With hybrid DFT (HSE06), we obtain for cubic zinc telluride (under uniaxial strain of +1.2% in the [110] direction) a calculated bandgap of 2.17 eV. Experimentally, unstrained ZnTe (F-43m) has a band gap of 2.26 eV.